DFT results

| compound | symmetry | system | method | result | expt. |
|---|---|---|---|---|---|
| Ba₃Mn₂As₂Te₂ | #139 | (001)-oriented surface | DFT (r2SCAN) | surface formation energy 0.57 J m-2 | - |
| Mg₄V₄Cr₅Cu₄Zn₃Sn₄ | #12 | - | DFT (r2SCAN) | magnetic moment 0.00 Bohr magnetons per atom | - |
| SnGe₅Si | #82 | - | DFT (r2SCAN) | volume 23.9 A^3/atom | - |
| LiNd2RuO6 | P21/c | (100) surface | DFT (r2SCAN) | surface formation energy 1.17 J m-2 | - |
| Ti₃Mo₁₃ | #38 | - | DFT (r2SCAN) | crystal density 9.25 g/cc; decomposition energy (negative if stable) 29 meV per atom; E_coh 5.55 eV atom⁻¹; DOS(EF) 0.54 per eV per atom | - |
| SrCoSc2S6 | Cm | - | DFT (r2SCAN) | volume 19.6 A^3/atom | - |
| Sr₃NiZn₂Sb₄ | #11 | no spin | DFT (r2SCAN) | ΔEf -0.75 eV atom⁻¹ | - |
| TaV₄N₅ | #187 | - | DFT (r2SCAN) | ΔEf -1.31 eV atom⁻¹ | - |
| Nb₉PdAs₇ | #174 | - | DFT (r2SCAN) | bulk modulus B0 181 GPa | - |
| CuGa3O5 | P21/m | - | DFT (r2SCAN) | crystal density 6.05 g/cc; decomposition energy (negative if stable) 21 meV per atom; E_coh 4.77 eV atom⁻¹ | - |
| delafossite copper(I) ferrite | - | - | r2SCAN+U+rVV10 | magnetic moment 0.00 Bohr magnetons per atom | saturation moment per atom 1.25 μB (delafossite, rhombohedral, powder, in a saturating field, 8 K, pulsed-field magnetization) |
| Sr₂MgAlN₃ | #19 | - | DFT (r2SCAN) | magnetic moment 0.00 Bohr magnetons per atom | - |